DFT results

With HSE, we obtain for gray tin (elemental tin) a volume per atom of 35.1 Å3/atom. Measurements on it find a volume of 34.19 Å³/atom (diffraction).
Calculations on L10 NiFe (P4/mmm) (uniaxial strain ε = -1.5% along [100]) with r²SCAN yield a N(E) within ~0.2 eV of E_F of 0.608 states/eV per atom, a DOS spin polarization near E_F of -52.24 % and a maximum atom-resolved spin moment of 2.947 Bohr magnetons. When unstrained Fe0.5Ni0.5 (alloy, Fm-3m) is measured, the ordered moment is 2.6 μB (for Fe, neutron diffraction and magnetometry).